Simulation summary

[DFT (PBEsol)] ScHf6TaGe16 in C2, monoclinic: volume = 17.2 Å3/atom
[DFT (r2SCAN)] CsSrRu4As4 in P4/nmm: volume = 22.2 Å3/atom
[r²SCAN+rVV10] Li2ThI6 in P-31c, trigonal: volume = 36.8 Å3/atom
[DFT (r2SCAN)] Ir2Ga2Si in Pbcn, orthorhombic: volume = 14.9 Å3/atom
[DFT (r2SCAN)] YThFeCo3Al2 in Pmma, orthorhombic: volume = 17.5 Å3/atom
[r²SCAN+rVV10] MgGeS2 in R-3m: volume = 18.8 Å3/atom
[r²SCAN+U] HgVO3 in Pnma, orthorhombic: volume = 11.1 Å3/atom
[r²SCAN+rVV10] PmCd2F7 in I4/m: volume = 12.6 Å3/atom
[DFT (r2SCAN)] TaW2CoB3 in Cmcm, orthorhombic: volume = 10.4 Å3/atom
[DFT (r2SCAN)] Cr2Mn2SiB4 in Immm, orthorhombic: volume = 8.6 Å3/atom
[HSE06+D3] W3O8(SO4) in P2_1, monoclinic: volume = 13.3 Å3/atom
[DFT (r2SCAN)] In2TeSe in R3m: volume = 34.1 Å3/atom
[r²SCAN+rVV10] Cs3In2B4N4 in P3m1, trigonal: volume = 28.8 Å3/atom
[DFT (r2SCAN)] half-Heusler HfNiPb: volume = 19.5 Å3/atom
[DFT (r2SCAN)] PdPtBi2 in Cmcm, orthorhombic: volume = 22.0 Å3/atom
[r²SCAN+rVV10] Li11Ga4C24 in P-3m1, trigonal: volume = 10.4 Å3/atom
[r²SCAN+rVV10] Rb4MgO3 in P2_1/c, monoclinic: volume = 21.8 Å3/atom
[HSE06+D3] BiB3O6 in Pca2_1, orthorhombic: volume = 8.6 Å3/atom [experiment: BiB3O6 (C2): volume = 11.13 Å³/atom (diffraction)]
[DFT (r2SCAN)] NaLiCdGeO4 in Pc, monoclinic: volume = 13.0 Å3/atom
[DFT (r2SCAN)] Li2Be7Nb2O11 in P3m1: volume = 7.9 Å3/atom
[r²SCAN+rVV10] RbNaNi2Rh2AlSi3 in Pmm2, orthorhombic: volume = 18.2 Å3/atom
[hybrid DFT (HSE06)] Na6BiTaO8 in P2: volume = 12.6 Å3/atom
[DFT (r2SCAN)] Ca9As2S6 in Pnma, orthorhombic: volume = 24.8 Å3/atom
[r²SCAN+rVV10] Bi8Mo7Se14S12 in R3: volume = 24.8 Å3/atom
[r²SCAN+U+rVV10] Mo2Tc2O13 in Cmc2_1, orthorhombic: volume = 13.2 Å3/atom
[DFT (r2SCAN)] Co3IrPd4 in P-3m1, trigonal: volume = 13.5 Å3/atom
[DFT (r2SCAN)] Er2AgO4 in Cmce, orthorhombic: volume = 13.2 Å3/atom
[DFT (PBEsol)] kotulskite (PdTe) in P6_3/mmc, hexagonal: volume = 21.0 Å3/atom [experiment: volume = 21.17 Å³/atom (diffraction)]
[DFT (r2SCAN)] AlSi3C3N in P3m1, trigonal: volume = 10.3 Å3/atom
[r²SCAN+rVV10] Hf5Pt2Cu3In3Sn2 in C2: volume = 20.1 Å3/atom
[r²SCAN+rVV10] α-VO(SO4): volume = 10.7 Å3/atom [experiment: volume = 11.48 Å³/atom (diffraction)]
[r²SCAN+rVV10] CsAuUSe3 in Cmcm, orthorhombic: volume = 29.6 Å3/atom